{"formula": "LaIrRh", "sg": "Imma", "xc": "HISS", "theoretical band gap [eV]": 0.0}
{"formula": "ZrVSb", "sg": "I4/mmm", "xc": "r²SCAN", "density of states within about 0.2 eV of the Fermi level [states/eV per atom]": 0.566}
{"formula": "Hg2SnGeAs4", "sg": "I-42m", "xc": "LDA", "density of states within about 0.2 eV of the Fermi level [states/eV per atom]": 0.139}
{"formula": "Ga2S2Te", "sg": "I41md", "case": "under uniaxial strain of -3% in the [100] direction", "xc": "r²SCAN", "volume [Å³/atom]": 26}
{"formula": "Ba2AuN", "sg": "R-3m", "xc": "r²SCAN", "electron effective mass [m_e]": 0.26}
{"formula": "Sn3PbCl8", "sg": "Cm", "xc": "GGA-PBEsol", "mean electronic relative permittivity": 4.695, "long-wavelength refractive index (mean over directions)": 2.167}
{"formula": "LaRu2GeSi", "sg": "I4mm", "xc": "HSE", "remark": "doubtful: it includes the strain energy of another functional's geometry", "formation energy [eV/atom]": -0.9}
{"formula": "KF", "sg": "Fm-3m", "case": "+0.8% biaxial strain in the (111) plane", "xc": "HSE", "theoretical band gap [eV]": 8.0, "expt.": "unstrained KF (Fm-3m): band gap 10.9 eV"}
{"formula": "Ti3S2Se4", "sg": "P3m1", "xc": "TPSS", "remark": "doubtful: it includes the strain energy of another functional's geometry", "formation energy [eV/atom]": -1.2}
{"formula": "MnGaGe", "sg": "P4/nmm", "case": "under uniaxial strain of -2.4% in the [100] direction", "xc": "r²SCAN+rVV10", "remark": "doubtful", "energy relative to the unstrained cell [meV/atom]": 2.325}
{"formula": "1T-tin diselenide", "sg": "P-3m1", "case": "under uniaxial strain of +0.75% in the [1-100] direction", "xc": "r²SCAN+D3(BJ)", "theoretical smallest direct gap [eV]": 1.475, "expt.": "unstrained SnSe2 (CdI2 type, P-3m1): smallest direct gap 1.62 eV (single crystal, 300 K, forbidden direct transitions, optical absorption edge)"}
{"formula": "Zr4TiZn", "sg": "P4/mmm", "xc": "GGA-PBEsol", "volume [Å³/atom]": 20}
{"formula": "Ti3RuAg4", "sg": "P4/mmm", "case": "keeping the Ti3RuPd4 lattice", "xc": "OFR2", "density of states within about 0.2 eV of the Fermi level [states/eV per atom]": 0.672, "spin polarisation near the Fermi level [%]": 0.68, "largest spin moment on one atom [μB]": 0.572}
{"formula": "Ba2Co3S5", "sg": "Cmmm", "xc": "GGA-PBEsol", "remark": "not the ground state; doubtful: it relaxed to a cell whose proportions differ from the given one's by over 8%", "lowest optical phonon at the zone centre (negative if imaginary) [cm⁻¹]": -74.03}
{"formula": "LuScB2O6", "sg": "R-3", "case": "+1% uniaxial strain along [0001]", "xc": "HSE", "theoretical band gap [eV]": 6.6}
{"formula": "NaHgSbSe4", "sg": "I-4", "xc": "HSE", "volume [Å³/atom]": 34}